Calculated properties

Crystal, Symmetry, Case, Method, Remark, Result, measured
Hf3RhCu2, P4/mmm, -, r²SCAN, -, volume 17 Å³ per atom, -
Sc3MnNi2, #123, "(110) face, d_slab = 8.8 Å", HSE, -, calculated band gap 0.0 eV, -
La2YNi, #62, "(100) face, d_slab = 10.4 Å", HISS, -, calculated band gap 0.0 eV, -
Mn4Fe8CoNi, C2, -, r²SCAN, -, density of states within about 0.4 eV of the Fermi level 0.699 states/eV per atom; spin polarisation near the Fermi level -57.08 %; largest spin moment on one atom 3.632 μB; energy of mixing from Mn2Fe4Co and Mn2Fe4Ni in the Imm2 structure 3.608 meV/atom, -
La3CuAl3Si2, #157, "indium replacing silicon (In_Si), 1 of 6 replaced", r²SCAN, -, density of states within about 0.4 eV of the Fermi level 0.424 states/eV per atom, -
HfZr3CN3, #99, -, r2SCAN+SOC, -, density of states within about 0.4 eV of the Fermi level 0.284 states/eV per atom, -
alpha-Si3N4, -, "rhenium replacing silicon (Re_Si) (site 1 of 2), 1 of 12 replaced", HSE, -, calculated widest gap near the Fermi level 1.758 eV; calculated gap between filled and empty levels 1.758 eV; net spin moment of the cell 1 μB, "undoped Si3N4 (P31c): optical gap = 5.6 eV (powder, diffuse reflectance edge)"
Cu5Sn, Cmmm, -, GGA-PBEsol, -, volume 13 Å³ per atom, -
RbKSc2S4, #187, -, r²SCAN, -, calculated widest gap near the Fermi level 2.165 eV; calculated gap between filled and empty levels 2.165 eV, -
Ti6C2O, P42/mnm, "(001) surface, 18.3 Å film", HSE, doubtful: it includes the strain energy of another functional's geometry, surface energy 3.4 J/m², -
WMo2Ge4Si2, #42, -, GGA-PBEsol, -, density of states within about 0.2 eV of the Fermi level 0.169 states/eV per atom; shear modulus (Hill average) 163.5 GPa; Young's modulus (Hill average) 383.9 GPa; Poisson's ratio (Hill average) 0.174; longitudinal speed of sound in a polycrystal 6.677 km/s; transverse speed of sound in a polycrystal 4.195 km/s, -
Sc2Ni3Cu3, #155, -, GGA-PBEsol, -, volume 13 Å³ per atom, -
CaAg2GaS4, #121, "phosphorus replacing sulfur (P_S), 1 of 16 replaced", r²SCAN, -, substitution energy 1.8 eV, -
CsLiCu2Br4, #23, -, BLYP, -, electron effective mass 0.61 electron masses, -
Rh2PtNiAl4, #166, "neutral nickel-on-platinum antisite (Ni_Pt), 32-atom cell, chemical potentials of the pure elements", GGA-PBEsol, -, formation energy 0.8 eV, -
Sn2Se3, #167, -, PET-OMAD-S (machine-learned potential), -, volume 27 Å³ per atom, -